According to HSE, NiAuPb2 [P-3m1] (remark: without LO-TO splitting) has a highest Γ-point phonon frequency of 197 cm⁻¹. According to WC, Nb2Ni2SiGe [Imma] has a N(E) within ~0.4 eV of EF of 0.712 states/eV per atom. According to GGA-PBEsol, Ag2CuRu [P4mm] has a Drude plasma energy ħω_p along the c axis of 4.189 eV, a direction-averaged resistivity scaling figure of merit (ρ0λ) of 7.179 10⁻¹⁶ Ω m², a basal-plane ρλ of 5.690 10⁻¹⁶ Ω m², a ρλ figure of merit for c-axis transport of 15.06 10⁻¹⁶ Ω m², a ν_VRH of 0.366 and a longitudinal acoustic velocity (polycrystalline average) of 4.636 km s⁻¹. According to r2SCAN+rVV10, NbS [Cm] has an average volume per atom of 16.6 Å3/atom. In the lab, NbS (P-6m2) shows a volume of 15.55 Å³/atom (diffraction). According to r²SCAN, anti-Ruddlesden–Popper Ca4As2O (remark: without LO-TO splitting) has a highest Γ-point phonon frequency of 429 cm⁻¹. According to PET-OMat-S (machine-learned potential), NaAuBaTe2 [P2/c] has a G_Hill of 7.64 GPa, an isotropic Young's modulus in the Voigt–Reuss–Hill (VRH) scheme of 20.53 GPa, a maximum phonon frequency at Γ (simulation cell) of 186.8 cm⁻¹, a ν_VRH of 0.344, a longitudinal acoustic velocity (polycrystalline average) of 2.416 km s⁻¹ and a vt (polycrystal) of 1.178 km s⁻¹. According to PBEsol+DMFT, TiZrW2N4 [Amm2] has a highest long-lived on-site d-electron moment in the paramagnetic (PM) phase of 0.044 μ_B, a highest instantaneous on-site magnetic moment of the d electrons of 1.441 μ_B and a quasiparticle mass renormalization of 1.057. According to rVV10, CdHg2Zn2Se5 [I-4m2] (in the MgHg2Zn2Se5 lattice) has a computed VBM–CBM gap of 0.00 eV. According to GGA-PBEsol, OsSbS [P2_1/c] has a G_Hill of 105.3 GPa, an isotropic Young's modulus in the Voigt–Reuss–Hill (VRH) scheme of 261.0 GPa, a ν_VRH of 0.240, a longitudinal acoustic velocity (polycrystalline average) of 5.444 km s⁻¹ and a vt (polycrystal) of 3.186 km s⁻¹. At the r²SCAN level, Cr2Mn [Cmcm] shows a lowest optical phonon frequency at Γ (imaginary shown as negative) of 138.2 cm⁻¹. At the HSE level, K2InScS4 [P-3m1] shows an average volume per atom of 23.5 Å3/atom. According to r²SCAN, Ba2CuAgCd2S5 [Cm] (+2.25% biaxial (001) strain at constant perpendicular cell length) (remark: without LO-TO splitting) has a highest Γ-point phonon frequency of 295 cm⁻¹. At the MEAM (force field) level, CoPt8 [I4/mmm] shows an average volume per atom of 14.7 Å3/atom. At the rVV10 level, In3GaAsN2Sb [Cm] shows a N(E) within ~0.4 eV of EF of 0.172 states/eV per atom. According to HSE, AlIn3P2AsSb [P1] (uniaxial [010] strain of +1%) has a computed Eg^dir of 1.161 eV, an energy difference ΔE with respect to the unstrained lattice of 0.520 meV/atom and a stress along the uniaxial loading direction (positive for tension) of 0.625 GPa. At the rev-vdW-DF2 level, MgLaAg2Zn2 [P-3m1] shows a N(E) within ~0.2 eV of EF of 0.676 states/eV per atom. According to r²SCAN, MgIn2SnN4 [I-42m] (in the MgGa2SnN4 lattice) has a lowest optical phonon frequency at Γ (imaginary shown as negative) of 125.9 cm⁻¹. According to r2SCAN+SOC, Ga2AlBN4 [R3m] has a me* of 0.27 m0. At the LDA (VWN) level, CaZnGa4O8 [F-43m] (remark: doubtful: it includes the strain energy of another functional's geometry) shows an excess enthalpy over a mechanical mixture of Fd-3m ZnGa2O4 and Fd-3m CaGa2O4 of 16.16 meV/atom. According to GGA-PBEsol, Cd3WN4 [I-42m] has an elastic stiffness coefficient c33 of 164.5 GPa, an elastic stiffness coefficient c44 of 46.69 GPa, a ν_VRH of 0.368, a longitudinal acoustic velocity (polycrystalline average) of 4.788 km s⁻¹, a vt (polycrystal) of 2.191 km s⁻¹ and an elastic Debye temperature θD of 297.9 K. At the vdW-DF-C09 level, NaGaSe2 [R-3m] shows an average volume per atom of 21.9 Å3/atom. At the GGA-PBEsol level, Cu2CaGeSe4 [I-42m] (remark: without LO-TO splitting) shows a highest Γ-point phonon frequency of 268 cm⁻¹. According to PET-OMAD-S (machine-learned potential), SnGe2Si5 [P-42m] (uniaxial [001] strain of +2%) has an average volume per atom of 22.4 Å3/atom. At the HSE level, LiCuGa2Se2S2 [C2] (+2.4% biaxial strain in the (010) plane) (remark: doubtful: two programs disagree under PBEsol) shows a d_min(Ga–first shell) of 2.306 Å. At the HSE06+D3 level, LuScTe2BrCl [Pmm2] shows a lowest optical phonon frequency at Γ (imaginary shown as negative) of 46.80 cm⁻¹. At the GGA-PBEsol level, BeZn2Se3 [Imm2] (remark: without LO-TO splitting) shows a highest Γ-point phonon frequency of 492 cm⁻¹. When BeZn2Se3 (alloy, F-43m) is measured, the highest zone-centre phonon is 466 cm⁻¹ (Raman backscattering). At the HSE level, Ba2InSn3 [Cm] (remark: doubtful: it relaxed to a cell whose proportions differ from the given one's by over 8%) shows an E_f of -0.57 eV atom⁻¹. According to sX-LDA, Ta3S2 [I4/mmm] has a computed VBM–CBM gap of 0.00 eV. At the GGA-PBEsol level, Cd2Zn3SSe4 [R3m] (-4.5% biaxial (11-20) strain at constant perpendicular cell length) (remark: without LO-TO splitting) shows a highest Γ-point phonon frequency of 355 cm⁻¹. According to PET-OMat-S (machine-learned potential), Mg3ZnSe4 [R-3m] has an elastic stiffness coefficient c44 of 27.88 GPa, a ν_VRH of 0.284, a longitudinal acoustic velocity (polycrystalline average) of 4.672 km s⁻¹, a vt (polycrystal) of 2.564 km s⁻¹ and an elastic Debye temperature θD of 310.7 K. At the WC level, ZrNiSi4 [R-3m] (remark: doubtful: the average over energy may be far from the value at the Fermi level itself, and can even change the other way) shows a N(E) within ~0.2 eV of EF of 0.287 states/eV per atom. At the OFR2 level, Si3C [P6_3mc] (in the Ge3C lattice) shows a N(E) within ~0.2 eV of EF of 0.109 states/eV per atom.